Computed values

At the rVV10 level, BiSbTe3 [Pmn21] shows an energy of formation of -0.12 eV/atom.
According to r²SCAN+D3(BJ), a freestanding sheet of Hf3TiS8 [#166] (1 layer) has an energy of formation of -1.72 eV/atom.
According to DFT-HSE06, Hf2Zr6ON [#225] has an energy of formation of -0.96 eV/atom.
According to DFT-HSE06, Ti2GaN [P63/mmc] (remark: doubtful: it includes the strain energy of another functional's geometry) has an energy of formation of -1.31 eV/atom.
According to rVV10, Fe5Ge3 [#229] has an energy of formation of 0.06 eV/atom.
According to DFT-HSE06, PtTa2Te2Se4 [#12] (remark: doubtful: it includes the strain energy of another functional's geometry) has an energy of formation of -0.70 eV/atom.
At the r²SCAN+D3(BJ)-ATM level, Rh2AgGa2 [#127] shows an energy of formation of -0.49 eV/atom.
According to rVV10, HfPtS3Se [#6] has an energy of formation of -0.96 eV/atom.
At the DFT-PBEsol level, KTlCl4 [#88] shows an energy of formation of -1.17 eV/atom.
At the r²SCAN+rVV10 level, a sheet of YCuMnTe3 [Cmcm] (1 layer) (remark: doubtful: it includes the strain energy of another functional's geometry) shows an energy of formation of -0.76 eV/atom.
At the DFT-HSE06 level, Cr3N [#182] (remark: doubtful: it includes the strain energy of another functional's geometry) shows an energy of formation of 0.64 eV/atom.
According to optB88-vdW, TaNiPt [Pmmn] (remark: doubtful: it includes the strain energy of another functional's geometry) has an energy of formation of -0.52 eV/atom.
According to r²SCAN+D3(BJ), a freestanding sheet of Hf3TaS2Se6 [#10] (1 layer) has an energy of formation of -1.36 eV/atom.
At the optB86b-vdW level, KBaMo6Te6 [#174] (remark: doubtful: it includes the strain energy of another functional's geometry) shows an energy of formation of -0.55 eV/atom.
At the OFR2 level, ZrTi6Sn3Si [#160] shows an energy of formation of -0.49 eV/atom.
According to PET-OMat-S (machine-learned potential), Ca2Mg3Ga [#166] has an energy of formation of -0.18 eV/atom.
At the DFT-r2SCAN level, TaTi2Fe3As3 [Amm2] shows an energy of formation of -0.45 eV/atom.
According to DFT (LDA), Ca4Zn3In [#139] (remark: doubtful: it includes the strain energy of another functional's geometry) has an energy of formation of -0.25 eV/atom.
According to DFT (LDA), fluorite-type PtAl2 (remark: doubtful: it includes the strain energy of another functional's geometry) has an energy of formation of -0.91 eV/atom. Experimentally, PtAl2 (Fm-3m) has a formation enthalpy of -252 kJ/mol, or -0.8706 eV/atom (quoted from the de Boer and Pretorius compilations).
At the PET-OMAD-S (machine-learned potential) level, RbNbI6 [R-3] shows an energy of formation of -0.85 eV/atom.
At the PET-MAD-S 1.6 (machine-learned potential) level, WTe2 [Pnma] (remark: doubtful: it includes the strain energy of another functional's geometry) shows an energy of formation of -0.12 eV/atom. As measured, WTe2 (Pmn21) has a formation enthalpy of -38 kJ/mol (single crystal, 298.15 K, fluorine combustion calorimetry).
At the OFR2 level, RuIr2Co2 [#164] (remark: doubtful: it includes the strain energy of another functional's geometry) shows an energy of formation of 0.04 eV/atom.
According to PET-OMAD-S (machine-learned potential), In3Al2N2P3 [#44] has an energy of formation of -0.25 eV/atom.
At the LAK level, MnSc2FeO6 [#148] (remark: not the ground state; doubtful: it includes the strain energy of another functional's geometry) shows an energy of formation of -2.77 eV/atom.
According to rev-vdW-DF2, B19 VPt (remark: doubtful: it includes the strain energy of another functional's geometry) has an energy of formation of -0.59 eV/atom.
At the rev-vdW-DF2 level, HfPtSe3Te [#12] shows an energy of formation of -0.72 eV/atom.
According to DFT-PBEsol, HfZrNbN2 [#160] has an energy of formation of -1.47 eV/atom.
At the DFT (LDA) level, Cr23C6 [Fm-3m] (remark: doubtful: it includes the strain energy of another functional's geometry) shows an energy of formation of -0.13 eV/atom. When it is measured, the formation enthalpy is -87.2 kcal/mol, or -0.13 eV/atom (298 K).
At the DFT-r2SCAN level, V8Ga2C3N3 [#164] shows an energy of formation of -0.83 eV/atom.
At the DFT-HSE06 level, LaIrIn4 [#51] (remark: doubtful: it includes the strain energy of another functional's geometry) shows an energy of formation of -0.56 eV/atom.
According to DFT-PBEsol, Cr3Si-type Nb3Al has an energy of formation of -0.18 eV/atom. When it is measured, the formation enthalpy is -77 kJ/mol (powder, 298 K, Knudsen effusion vapour pressure).
According to r²SCAN+SOC, V8Sn [#139] (remark: doubtful: it includes the strain energy of another functional's geometry) has an energy of formation of -0.03 eV/atom.